First-principles data

Cd₃S₃SeZn (space group R3m) | r2SCAN meta-GGA | formation energy from the elements: -0.81 eV/atom
In3Au2AlSb6 (space group C222) | DFT (PBEsol) | formation energy from the elements: 0.05 eV/atom
S₈SbTa (space group P422) | MS2 (remark: doubtful: it includes the strain energy of another functional's geometry) | formation energy from the elements: -0.28 eV/atom
BaO₆PbZr₂ (space group Pmm2) | DFT-LDA (remark: doubtful: it includes the strain energy of another functional's geometry) | formation energy from the elements: -3.21 eV/atom
Al₂As₃In₂Sb (space group Pm) | DFT-LDA | formation energy from the elements: -0.26 eV/atom
AgAu₂CoSn₄ (space group P2/m) | DFT (PBEsol) | formation energy from the elements: -0.13 eV/atom
Al₃As₂Sb (space group I4̄m2) | SevenNet-l3i5 (machine-learned potential) | formation energy from the elements: -0.36 eV/atom
AlGaNP (space group Pmc2₁) | DFT (PBEsol) | formation energy from the elements: -0.61 eV/atom
Ba₂Fe₃LaO₉ (space group P3̄m1) | revPBE (remark: doubtful: it includes the strain energy of another functional's geometry) | formation energy from the elements: -2.02 eV/atom
In2GaAlSb4 (space group Pm) | DFT (PBE) (remark: doubtful: it includes the strain energy of another functional's geometry) | formation energy from the elements: -0.14 eV/atom
willemite-II N₄Si₃ | DFT (PBE) | formation energy from the elements: -0.91 eV/atom [observed: N4Si3 (P63): formation enthalpy = -828 kJ/mol, or -1.226 eV/atom (powder, 298.15 K, fluorine combustion calorimetry)]
Nb₃O₈Zr (space group P2/m) | DFT (PBEsol) | formation energy from the elements: -2.82 eV/atom